r²SCAN predicts that GeIn [Pm-3m] (constrained to the PdIn lattice) has a near-Fermi-level density of states (DOS, window half-width ≈ 0.2 eV) of 0.425 states/eV per atom, an average band velocity magnitude at EF of 14.77 10⁵ m/s, a free-carrier plasma energy averaged over all directions of 13.32 eV and a (ρλ)_avg over directions of 4.677 10⁻¹⁶ Ω m².
HSE06@PBE gives BAl₂As₃ [P3m1] a theoretical smallest direct gap of 1.151 eV.
PET-OMAD-S (machine-learned potential) gives Ca4TeS3 [Pm-3m] a polycrystalline shear modulus in the Voigt-Reuss-Hill approximation of 34.63 GPa, an E_Hill of 85.41 GPa, a highest Γ-point phonon frequency of the simulation cell of 275.6 cm⁻¹, an alloy formation enthalpy from the Fm-3m parent compounds CaS and CaTe of 92.89 meV/atom, a Poisson's ratio from the Hill-averaged bulk and shear moduli of 0.233 and a speed of sound (longitudinal, polycrystalline) of 5.558 km s⁻¹.
When Cu3Pt (ordered Cu3Au type, Pm-3m) at ambient pressure is measured, a = 3.682 Å. PBEsol gives Cu₃Pt [Pm-3m] (pressure: 1.5 GPa) an a-axis lattice constant of 3.660 Å, a D_calc of 13.06 g cm⁻³, a mean nearest-neighbour (NN) spacing of 2.588 Å, a smallest first-neighbour distance of platinum of 2.588 Å, a longest Pt–neighbour distance in the first coordination sphere of 2.588 Å and a relative volume variation of -0.731 %.
Measurements on unstrained Ba (Im-3m) find a volume of 62.50 Å³/atom (5 K, diffraction). r²SCAN predicts that Ba [Im-3m] (-1.2% strain applied along the [111] axis) has an average volume per atom of 65 Å^3/atom.
Experimentally, unstrained SiC (F-43m) has a volume of 10.35 Å³/atom (diffraction). PBEsol gives 3C-SiC [F-43m] (-1% uniaxial strain along [110]) an average volume per atom of 10 Å^3/atom.
r²SCAN gives InGaPSb [P4mm] a theoretical band gap of 0.0 eV.
PBEsol gives Pb2SnS2Se [I4/mmm] (+1.5% biaxial strain in the (001) plane, other dimensions held) a total energy per atom referenced to zero strain of 5.176 meV/atom and a half-trace of the in-plane stress tensor (compression negative) of 2.130 GPa.
PBE predicts that MoTiN₂ [P-6m2] has a formation energy from the elements of -0.9 eV atom⁻¹.
PET-MAD-S 1.6 (machine-learned potential) gives SiOs [Pm-3m] a bulk modulus K of 258 GPa.
When CuI (F-43m) is measured, the volume is 27.74 Å³/atom (diffraction). LDA gives γ-CuI [F-43m] an average volume per atom of 25 Å^3/atom.
When In0.5Al0.5P (alloy, F-43m) is measured, the smallest direct gap is 2.69 eV (film, 5 K). HSE06@PBE predicts that ordered In₀.₅Al₀.₅P [P-4m2] (under uniaxial strain of -3.6% in the [100] direction, other dimensions fixed) has a theoretical smallest direct gap of 2.216 eV.
Measurements on unstrained CuPd (Pm-3m) find a volume of 13.34 Å³/atom (diffraction). PBEsol predicts that B2 CuPd (-1% strain applied along the [110] axis) has an average volume per atom of 13 Å^3/atom.
rev-vdW-DF2 gives SnMgN₂ [R-3m] (remark: doubtful) a harmonic average of the effective mass of holes over crystal directions of 0.961 m_0.
PBEsol gives PdK₂Br₄ [P4/mmm] a minimum optical phonon frequency ω_min at the Γ point (imaginary modes negative) of 47.16 cm⁻¹.
PBE+D3(BJ) predicts that 2H-SnS₂ (pressure: 1.5 GPa) has a polycrystalline shear modulus in the Voigt-Reuss-Hill approximation of 28.15 GPa, an E_Hill of 70.83 GPa, a C11 of 138.1 GPa, a C12 of 39.54 GPa and a C13 of 24.78 GPa.
r²SCAN predicts that YPS₄ [I-4] (constrained to the InPS₄ lattice) has an electron band mass of 4.09 m_0.
PBE predicts that CuAgCoMo [I-4m2] (constrained to the MoCoNiCu lattice) has a net magnetization of 0.0 μB/atom.
PBE gives In₃ZrN₄ [Pm-3m] an average volume per atom of 13 Å^3/atom.
PBEsol predicts that A15 SnV₃ (remark: doubtful) has a polycrystalline shear modulus in the Voigt-Reuss-Hill approximation of 11.43 GPa, an E_Hill of 33.59 GPa and a Poisson's ratio from the Hill-averaged bulk and shear moduli of 0.469.
PW91 predicts that Ag [Fm-3m] (-3% biaxial strain in the (001) plane) has a (ρλ)_ab of 8.302 10⁻¹⁶ Ω m² and a (ρλ)_c of 8.182 10⁻¹⁶ Ω m².
PBEsol predicts that low quartz (SiO₂) ((0001)-plane biaxial strain: -0.5%) has a relative change in the (0001) interplanar spacing of 0.109 %.
When ZnTe (F-43m) is measured, the electron mass is 0.13 m_e. PBE predicts that ZnTe [F-43m] has an electron band mass of 0.09 m_0.
r2SCAN+D3(BJ) predicts that Al₃Ba₃SiGe₂H₃ [R3] (remark: doubtful: it includes the strain energy of another functional's geometry) has an alloy formation enthalpy from the P3m1 parent compounds BaAlGeH and BaAlSiH of -0.142 meV/atom.